Computed values

## Nb2Ni (space group I4/mcm)
HSE06 results
electronic density of states near the Fermi level (within about 0.4 eV): 0.784 states/eV per atom
polycrystalline shear modulus in the Voigt-Reuss-Hill approximation: 59.90 GPa
VRH Young's modulus: 164.1 GPa
c11: 294.5 GPa
c12: 196.9 GPa
c13: 138.1 GPa

## Mo2AlSb3 (space group P-4m2)
GGA-PBEsol results
remark: without LO-TO splitting
maximum zone-center phonon frequency (no LO-TO splitting): 355 1/cm

## ScAlN2 (space group R3m), (0001)-plane biaxial strain: +3%, cell clamped out of plane
GGA-PBEsol results
calculated electronic band gap: 2.9 eV

## CrP2 (space group P63/mmc)
PET-OMat-S (machine-learned potential) results
atomic volume: 14 A^3/atom

## Co2Pt8ZnCd (space group I4/mmm), 15 GPa
GGA-PBEsol results
electronic density of states near the Fermi level (within about 0.4 eV): 0.795 states/eV per atom
electron spin polarization in an energy window around E_F: -22.22 %
largest on-site spin moment: 1.918 μB

## GaAlBAs3 (space group C222_1)
DD-RSH-CAM results
calculated E_g^dir: 1.876 eV

## Li6YLuAs4 (space group C2/m)
rVV10 results
remark: doubtful: the gap is so narrow that the bands may be crossed or inverted
calculated E_g^dir: 0.129 eV

## VIr2Zn (space group P4/mmm)
MACE-MPA-0 (machine-learned potential) results
remark: without LO-TO splitting
maximum zone-center phonon frequency (no LO-TO splitting): 241 1/cm

## orthorhombic perovskite MgGeO3
GGA-PBEsol results
calculated electronic band gap: 3.1 eV
experiment: MgGeO3 (Pbca): optical gap 5.68 eV (polycrystal, 295 K, diffuse reflectance)

## AlSBr (space group Pmn2_1)
optB88-vdW results
enthalpy of formation: -1.4 eV atom⁻¹

## Na3Hg2In3Te8 (space group P-4)
HSE06 results
cell parameter a: 6.914 Å
c lattice constant: 12.59 Å
mass per unit volume: 5.063 g/cm³
average nearest-neighbor distance: 2.856 Å
shortest In nearest-neighbour distance: 2.801 Å
largest In–ligand distance in the first coordination shell: 2.805 Å

## MnCr2S4 (space group P-1), lattice fixed to that of MnCr2Se4
HSEsol results
remark: doubtful
calculated electronic band gap: 2.1 eV

## CaLiPb (space group I4/mmm)
WC results
enthalpy of formation: -0.4 eV atom⁻¹

## Hg6S3Se2Te (space group P31m)
PET-OMat-S (machine-learned potential) results
enthalpy of formation: -0.1 eV atom⁻¹

## Zr3Sb (space group Pmmn)
optB86b-vdW results
electronic density of states near the Fermi level (within about 0.2 eV): 0.995 states/eV per atom

## Li3NbS3Te (space group R3m), +2% equibiaxial strain in (0001)
HSE06+BSE results
binding energy of the first direct exciton: 1.857 eV
lowest bright exciton energy: 1.963 eV

## BaSr2S3 (space group Immm)
HLE16 results
calculated electronic band gap: 2.9 eV

## Na2ThBr3Cl3 (space group P31m)
rVV10 results
polycrystalline shear modulus in the Voigt-Reuss-Hill approximation: 6.56 GPa
VRH Young's modulus: 17.02 GPa
largest normal-mode wavenumber at the simulation cell's Brillouin-zone center: 256.8 1/cm
mixing energy relative to Na2ThBr6 and Na2ThCl6 in the P-31m structure: 0.663 meV atom⁻¹
VRH Poisson's ratio: 0.297

## Sr2SbBr (space group R-3m)
r²SCAN results
atomic volume: 37 A^3/atom

## Y4Al2O (space group I4/mmm)
MACE-MPA-0 (machine-learned potential) results
c44: 15.73 GPa
VRH Poisson's ratio: 0.300
v_L (polycrystal): 4.944 km/s
polycrystalline shear wave velocity: 2.645 km/s
elastic Debye temperature θ_D: 304.0 K

## MgAl2O4 (space group Cmcm)
LDA results
remark: doubtful: it includes the strain energy of another functional's geometry
enthalpy of formation: -3.5 eV atom⁻¹
experiment: MgAl2O4 (Fd-3m): formation enthalpy -2299 kJ/mol (298 K, NIST-JANAF thermochemical tables)

## Sc2CH2 (space group P-3m1), +1% equibiaxial strain in (0001)
PET-OMat-S (machine-learned potential) results
energy difference ΔE with respect to the unstrained lattice: 1.654 meV atom⁻¹
mean in-plane stress σ_∥ (positive = tensile): 2.440 GPa

## CsZnBiF6 (space group P312), -1% equibiaxial strain in (10-10)
GGA-PBEsol results
lowest optical phonon frequency at Γ (imaginary shown as negative): -36.90 1/cm
orientationally averaged electronic relative permittivity ε_r,∞: 2.342
directionally averaged long-wavelength refractive index: 1.530

## LaCuAlSi2 (space group I-4m2)
MACE-MPA-0 (machine-learned potential) results
lowest optical phonon frequency at Γ (imaginary shown as negative): 64.02 1/cm